First-principles data

Within HSE06, InGa3O6 [P-1] is found to have a calculated E<sub>g</sub> (direct) of 3.78 eV. Measurements on In0.5Ga1.5O3 (alloy, monoclinic beta-Ga2O3 type (dominant), C2/m) find a band gap of 4.55 eV (film).
BeGeAsP [Cc, no. 9] was studied in HSE06, where its calculated E<sub>g</sub> (direct) equals 1.73 eV.
Within HSE06, NaPF6 [Fm-3m] is found to have a calculated E<sub>g</sub> (direct) of 9.89 eV.
Li<sub>2</sub>CdGeSe<sub>4</sub> [I-4, no. 82] was studied in HSE06, where its calculated E<sub>g</sub> (direct) equals 2.80 eV and its calculated E<sub>gap</sub> with SO coupling equals 2.67 eV. In the lab, Li2CdGeSe4 (Pna21) shows a band gap of 2.5 eV (powder, diffuse reflectance).
Within HSE06, LaBO<sub>3</sub> [Pnma, no. 62] is found to have a calculated E<sub>g</sub> (direct) of 6.72 eV and a calculated E<sub>gap</sub> with SO coupling of 6.68 eV.
SrMn2As2 [I4/mmm] was studied in r²SCANh, where its calculated E<sub>g</sub> (direct) equals 1.53 eV, its volumetric mass density equals 5.15 g/cc and its energy relative to the most stable decomposition products equals 36 meV per atom.
Within HSE06, MgBe2Se3 [Fdd2] is found to have a calculated E<sub>g</sub> (direct) of 3.58 eV and a calculated E<sub>gap</sub> with SO coupling of 3.44 eV.
CaZn<sub>2</sub>N<sub>2</sub> [P-3m1, no. 164] was studied in r²SCANh, where its calculated E<sub>g</sub> (direct) equals 1.81 eV, its volumetric mass density equals 5.41 g/cc and its energy relative to the most stable decomposition products equals -101 meV per atom. Experiment gives it a band gap of 1.92 eV (trigonal, isostructural to CaMg2N2, ceramic, 300 K, photoluminescence).
Mg2VO4 [I41/amd] was studied in r²SCANh, where its calculated E<sub>g</sub> (direct) equals 1.57 eV, its volumetric mass density equals 3.80 g/cc and its energy relative to the most stable decomposition products equals 46 meV per atom. As measured, Mg2VO4 (spinel, Fd-3m) has a density of 3.66 g/cm³ (X-ray density).
AgTaF6 [P42/mcm] was studied in HSE06, where its calculated E<sub>g</sub> (direct) equals 5.48 eV.
GdHfF<sub>7</sub> [P2<sub>1</sub>, no. 4] was studied in HSE06, where its calculated E<sub>g</sub> (direct) equals 9.27 eV.
orthorhombic BaPbO<sub>3</sub> was studied in HSE06, where its calculated E<sub>g</sub> (direct) equals 0.50 eV.
Within HSE06, Bi<sub>2</sub>Sn<sub>2</sub>Te<sub>2</sub>S<sub>3</sub> [P-3m1, no. 164] is found to have a calculated E<sub>g</sub> (direct) of 0.41 eV and a calculated E<sub>gap</sub> with SO coupling of 0.08 eV.
MgZn<sub>3</sub>Se<sub>4</sub> [I-42m, no. 121] was studied in HSEsol, where its calculated E<sub>g</sub> (direct) equals 2.62 eV, its calculated E<sub>gap</sub> with SO coupling equals 2.48 eV, its volumetric mass density equals 4.80 g/cc and its energy relative to the most stable decomposition products equals 17 meV per atom.
Within r²SCAN0, KBaP3O9·3H2O [P-1] is found to have a calculated E<sub>g</sub> (direct) of 8.31 eV, a volumetric mass density of 2.77 g/cc and an energy relative to the most stable decomposition products of 39 meV per atom.
kotoite (Mg<sub>3</sub>(BO<sub>3</sub>)<sub>2</sub>) was studied in HSE06, where its calculated E<sub>g</sub> (direct) equals 7.62 eV.
Within HSE06, ZrVO<sub>4</sub> [P2/c, no. 13] is found to have a calculated E<sub>g</sub> (direct) of 3.00 eV, a volumetric mass density of 5.55 g/cc and an energy relative to the most stable decomposition products of 15 meV per atom.
Rb<sub>2</sub>Cu<sub>2</sub>Cl<sub>5</sub> [Pnma, no. 62] was studied in HSE06, where its calculated E<sub>g</sub> (direct) equals 0.50 eV, its volumetric mass density equals 2.67 g/cc and its energy relative to the most stable decomposition products equals 14 meV per atom.
Tl<sub>2</sub>Sr<sub>2</sub>O<sub>5</sub> [Cmc2<sub>1</sub>, no. 36] was studied in HSE06, where its calculated E<sub>g</sub> (direct) equals 2.57 eV and its calculated E<sub>gap</sub> with SO coupling equals 2.18 eV.
Within HSE06, SrCa<sub>2</sub>(PO<sub>4</sub>)<sub>2</sub> [R-3m, no. 166] is found to have a calculated E<sub>g</sub> (direct) of 7.45 eV.
lacroixite (NaAl(PO<sub>4</sub>)F) was studied in HSE06, where its calculated E<sub>g</sub> (direct) equals 7.84 eV.
Within HSE06, Rb2K4Zn2O5 [P42/mnm] is found to have a calculated E<sub>g</sub> (direct) of 2.94 eV.
Na<sub>2</sub>Ti<sub>2</sub>O<sub>5</sub> [C2/m, no. 12] was studied in HSE06, where its calculated E<sub>g</sub> (direct) equals 4.89 eV.
Li<sub>2</sub>Cr<sub>2</sub>O<sub>7</sub> [C2/c, no. 15] was studied in HSE06, where its calculated E<sub>g</sub> (direct) equals 3.90 eV.